When marcasite iron disulphide (+0.75% biaxial strain in the (001) plane) is calculated with WC, the volume per atom is 13.3 Å³/atom. In experiments on unstrained FeS2 (Pnnm), the volume is 13.61 Å³/atom (diffraction).